- trigonal HfW2N3 in P-3m1: GGA-PBE electronic density of states near the Fermi level (within about 0.2 eV) 0.414 states/eV per atom
- hexagonal Al2B2Sb3P in P-6m2: LDA electronic density of states near the Fermi level (within about 0.2 eV) 0.402 states/eV per atom
- trigonal CdGe2Br6 in P-3m1: LDA formation enthalpy -0.97 eV atom⁻¹
- tetragonal CdZnTiSe4 in I-4, +1.5% biaxial strain in the (001) plane: GGA-PBEsol mean atomic volume 25.4 Å³ per atom
- orthorhombic AgCuAl in Imm2, at 1.5 GPa: SCAN calculated bandgap energy 0.00 eV
- TiSiO4 in Cmmm: LDA bulk modulus K 275 GPa
- orthorhombic Li2NiGaF7 in Ima2: PBE+U formation enthalpy -2.86 eV atom⁻¹
- trigonal Ga2AlAs3 in P3m1, +2.4% biaxial strain in the (0001) plane, other dimensions held: GGA-PBEsol mean NN distance 2.485 Å, d_min(As–first shell) 2.481 Å
- tetragonal GeScBiTe4 in I-4m2, +1% uniaxial strain along [001]: PET-MAD-S 1.6 (machine-learned potential) mean atomic volume 32.4 Å³ per atom
- wurtzite SiGe in P63mc, -1.2% uniaxial strain along [11-20]: r²SCAN calculated lowest direct bandgap 0.774 eV
- tetragonal Cu2ZnGeTe4 in I-4, -1.6% biaxial strain in the (001) plane: r²SCAN elastic strain energy 3.381 meV/atom, average of the two in-plane principal stresses (tension taken as positive) -1.259 GPa
- pyrochlore Y2Mn2O7, -0.75% biaxial strain in the (001) plane: GGA-PBEsol CBM effective mass 0.78 mₑ
- cubic RbLiTa2O6 in Fm-3m, at 10 GPa: AM05 calculated lowest direct bandgap 2.145 eV
- monoclinic TaNbN2 in Cm, -1% biaxial strain in the (010) plane: GGA-PBEsol mean atomic volume 12.6 Å³ per atom
- diamond cubic Si in Fd-3m: GFN1-xTB (tight binding) mean atomic volume 22.0 Å³ per atom; vs observed: volume 20.02 Å³/atom (298 K, diffraction)
- rutile CrO2: PW91 electronic density of states near the Fermi level (within about 0.2 eV) 0.213 states/eV per atom, spin polarisation near the Fermi level 100 %, largest single-site spin moment (m_max) 2.062 μ_B